First-principles data

| Formula | Symmetry | measured | Functional | Calculated lowest direct band-gap energy E_dir [eV] |
|---|---|---|---|---|
| In3PAs2 | P3m1 | In3PAs2 (alloy, F-43m): band gap 0.7 eV (0 K, transmission edge and photoluminescence) | HSE06 | 0.644 |